Calculated properties

| crystal | symmetry | system | measured | theory | calculated VBM–CBM gap [eV] |
|---|---|---|---|---|---|
| NiAs-type CrSb | P63/mmc | (11-20) face, 6.0 Å film | bulk CrSb (P63/mmc): band gap 0 eV (metallic, no gap) | DFT (PBEsol) | 0.00 |